Computed values

When AlBN2 (space group P3m1, trigonal) is calculated with HSE06@PBE, the theoretical smallest direct gap is 3.003 eV. We ran PET-OMat-S (machine-learned potential) on NiFeB2 (space group Amm2, orthorhombic) (+1% biaxial strain in the (001) plane, other dimensions held) and found that its energy relative to the unstrained cell is 2.836 meV/atom and its mean in-plane stress, positive in tension is 5.471 GPa. When B2 AgMg (space group Pm-3m, cubic) is calculated with DFT-PBE, the formation energy is -0.24 eV/atom. Measurements on it find a formation enthalpy of -37.6 kJ/mol (B2). We ran vdW-DF-cx on Sb2S3 (space group R-3m) and found that its shear modulus (Hill average) is 27.21 GPa, its Young's modulus (Hill average) is 66.52 GPa, its elastic constant C11 is 101.5 GPa, its elastic constant C12 is 27.28 GPa, its elastic constant C13 is 23.18 GPa and its elastic constant C33 is 42.35 GPa. When B-Ta2O5 is calculated with HSE06@PBE, the theoretical smallest direct gap is 5.102 eV. When Ta2O5 (Amm2) is measured, the band gap is 4.0 eV (powder, diffuse reflectance). We ran SevenNet-0 (machine-learned potential) on B1-MoN (space group Fm-3m, cubic) (remark: without LO-TO splitting) and found that its highest zone-center phonon frequency is 302 cm-1. We ran r2SCAN+rVV10 on CaSe2 (space group I4/mmm, tetragonal) (remark: without LO-TO splitting) and found that its highest zone-center phonon frequency is 266 cm-1. We ran HSEsol on HfSnO4 (space group Cmmm) and found that its theoretical smallest direct gap is 3.742 eV.